Calculations on γ-CuBr in F-43m with r2SCANh yield a volume of 22.8 Å³ per atom. In experiments on it, the volume is 23.09 Å³/atom (diffraction).
With GGA-PBE, we obtain for K2CuGa3Se6 in C2/c a volume of 27.4 Å³ per atom. Measurements on it find a volume of 26.18 Å³/atom (293 K, diffraction).
With DFT-LDA, we obtain for RbCuZrSe3 in Cmcm a volume of 23.5 Å³ per atom.
Calculations on Cs2MgSn3Se8 in P2_12_12_1 with GGA-PBEsol yield a volume of 32.9 Å³ per atom. When Cs2MgSn3Se8 (P212121) is measured, the volume is 33.29 Å³/atom (293 K, diffraction).
With optB88-vdW, we obtain for beta-manganese monoboride a volume of 8.4 Å³ per atom. In experiments on it, the volume is 8.58 Å³/atom (diffraction).
With HSEsol, we obtain for Ru2MnGe in Fm-3m a volume of 13.0 Å³ per atom.
With RPBE, we obtain for pyrite-type nickel diselenide in Pa-3 a volume of 18.2 Å³ per atom. When it is measured, the volume is 17.67 Å³/atom (diffraction).
With RPBE, we obtain for ZrAu2 in I4/mmm a volume of 19.5 Å³ per atom.
With OFR2, we obtain for USi3 (uranium trisilicide) in Pm-3m a volume of 15.9 Å³ per atom. When USi3 (Pm-3m) is measured, the volume is 16.44 Å³/atom (diffraction).
Calculations on rock salt dysprosium monoarsenide with revTPSS yield a volume of 23.9 Å³ per atom. Experiment gives it a volume of 24.14 Å³/atom (diffraction).
Calculations on ErVO4 in I41/amd with LAK yield a volume of 13.2 Å³ per atom. Experimentally, ErVO4 (I41/amd) has a volume of 13.17 Å³/atom (diffraction).
Calculations on L21 Cu2NiSn with optB86b-vdW yield a volume of 13.7 Å³ per atom. In the lab, it shows a volume of 13.26 Å³/atom (diffraction).
Calculations on Ni3Sn4 in C2/m with r2SCAN0 yield a volume of 17.2 Å³ per atom. Experiment gives Ni3Sn4 (C2/m) a volume of 17.86 Å³/atom (diffraction).
Calculations on InNbO4 (indium orthoniobate) in P2/c with r2SCANh yield a volume of 12.0 Å³ per atom. When it is measured, the volume is 11.96 Å³/atom (diffraction).
With PBE0, we obtain for CaNb2O6 (calcium metaniobate) in Pbcn a volume of 12.6 Å³ per atom. As measured, it has a volume of 12.41 Å³/atom (diffraction).
Calculations on NdGaO3 (neodymium gallium oxide) in Pnma with PBE0 yield a volume of 11.6 Å³ per atom. When it is measured, the volume is 11.44 Å³/atom (diffraction).
With vdW-DF-cx, we obtain for LiEuPSe4 in Ama2 a volume of 24.4 Å³ per atom.
With GGA-PBE, we obtain for LiFePO4 in Pnma a volume of 10.6 Å³ per atom. When LiFePO4 (Pnma) is measured, the volume is 10.41 Å³/atom (diffraction).
With AM05, we obtain for rhodochrosite (manganous carbonate) in R-3c a volume of 10.2 Å³ per atom. As measured, it has a volume of 10.32 Å³/atom (diffraction).
Calculations on UB4 (uranium tetraboride) in P4/mbm with HSE06+D3 yield a volume of 9.7 Å³ per atom. In the lab, it shows a volume of 9.97 Å³/atom (diffraction).
Calculations on HgCdSBr in Cmmm with optB88-vdW yield a volume of 27.9 Å³ per atom.
With revPBE, we obtain for CsGdZnTe3 in Cmcm a volume of 40.4 Å³ per atom. Measurements on CsGdZnTe3 (Cmcm) find a volume of 35.98 Å³/atom (153 K, diffraction).
Calculations on Th3N4 in R-3m with PET-OMat (a learned potential that was trained on PBE), at its own relaxed structure and not DFT's yield a volume of 17.1 Å³ per atom. In experiments on it, the volume is 16.94 Å³/atom (diffraction).
Calculations on Ba3Er2P4S16 in Pbcn with LAK yield a volume of 25.8 Å³ per atom. In the lab, it shows a volume of 24.56 Å³/atom (293 K, diffraction).
With vdW-DF2, we obtain for ZrGeTe4 in Cmc2_1 a volume of 34.9 Å³ per atom. Experiment gives it a volume of 29.04 Å³/atom (150 K, diffraction).
With MS2, we obtain for anatase TiO2 in I41/amd a volume of 11.4 Å³ per atom. As measured, it has a volume of 12.01 Å³/atom (diffraction).
With optB86b-vdW, we obtain for Cs2CrO4 (dicesium chromate) in Pnma a volume of 20.9 Å³ per atom. As measured, it has a volume of 20.71 Å³/atom (diffraction).
With r²SCAN, we obtain for YB4 (yttrium tetraboride) in P4/mbm a volume of 10.1 Å³ per atom. Experimentally, it has a volume of 10.16 Å³/atom (diffraction).
With r2SCANh, we obtain for orthorhombic silicon monophosphide a volume of 21.8 Å³ per atom. When it is measured, the volume is 20.64 Å³/atom (293 K, diffraction).
With rev-vdW-DF2, we obtain for HfRh in Pm-3m a volume of 17.1 Å³ per atom. Experiment gives it a volume of 16.80 Å³/atom (diffraction).
With revPBE, we obtain for galena (lead monosulfide) in Fm-3m a volume of 27.8 Å³ per atom. Measurements on it find a volume of 25.91 Å³/atom (150 K, diffraction).
With BLYP, we obtain for Na2In2GeS6 in Cc a volume of 28.4 Å³ per atom. In experiments on it, the volume is 25.07 Å³/atom (293 K, diffraction).